Computed values

r2SCAN gives the (110) facet of BiPtY in F-43m (9.5 Å film) a surface energy of 1.1 J/m². r²SCAN+D4 gives the (311) facet of face-centered cubic Mg (9.5 Å film) a density of states within about 0.2 eV of the Fermi level of 0.484 states/eV per atom. PBE gives C3N5Zr8 in Cmm2 a lattice constant a of 6.569 Å, a lattice constant b of 9.258 Å and a lattice constant c of 6.567 Å. r2SCAN gives the (10-10) surface of ThNiIn in P-62m (6.3 Å film) a calculated band gap of 0.0 eV. PBEsol predicts that Ni incorporated on the vanadium sublattice (Ni_V) in N2VW in Imm2 (1 in 8) has a substitution energy of 2.6 eV. SevenNet-0 (machine-learned potential) predicts that Si incorporated on the Al sublattice (SiAl) in AlTi in P-6m2 (1 in 18) has a substitution energy of -0.5 eV. r2SCAN predicts that Mg incorporated on the Al sublattice (MgAl) (site 7 of 7) in Al7As5P2 in R3m (1 in 28) has a lattice constant a of 3.974 Å, a lattice constant c of 68.51 Å, a mean distance from the doped site to its 4 nearest neighbours of 2.559 Å and a change in volume per atom of 0.515 %. PBE predicts that a neutral Si vacancy (VSi) (site 4 of 4) in GeSi in P1 (32-atom cell) has a calculated gap between filled and empty levels of 0.000 eV. r²SCAN+rVV10 gives PSbW in Cmc21 a density of states within about 0.2 eV of the Fermi level of 0.197 states/eV per atom. PBE predicts that neutral antisite Pb on the Ca sublattice (PbCa) in B4C4CaPb in I422 (40-atom cell) has a mean outward shift of the defect site's first shell of neighbours of 0.053 Å and a largest shift of a host atom of 0.079 Å. Experimentally, bulk Ge2SSe (alloy, Pnma) has a band gap of 1.28 eV (optical absorption). HSE06@PBE gives a sheet of Ge2SSe in P21/m (1 layer) a calculated band gap of 1.7 eV. Measurements on O3SrTi (Pm-3m) find a band gap of 3.3 eV (cubic perovskite, indirect, approximate). rSCAN gives cubic O3SrTi in Pm-3m a calculated widest gap near the Fermi level of 2.206 eV and a calculated gap between filled and empty levels of 2.206 eV. PBEsol gives SSeSr2 in P4/mmm an elastic Debye temperature of 297.3 K. HSE06@PBE gives a sheet of Janus SnSSe in P3m1 (2 layers) (remark: doubtful) an ionization potential of 6.3 eV. PET-OMat-S (machine-learned potential) predicts that the (10-10) facet of NiSn2Zn in P-3m1 (7.2 Å film) has a surface energy of 0.7 J/m². PBEsol predicts that the (11-20) facet of Al2InN2P in P3m1 (6.9 Å film) has an electron affinity of 4.5 eV.